C2H14B2N2 (P21/c): theory against experiment

Volume. Calculations give 7.88 Å³/atom with r2SCAN+rVV10. In the lab it is 8.33 Å³/atom (100 K, diffraction).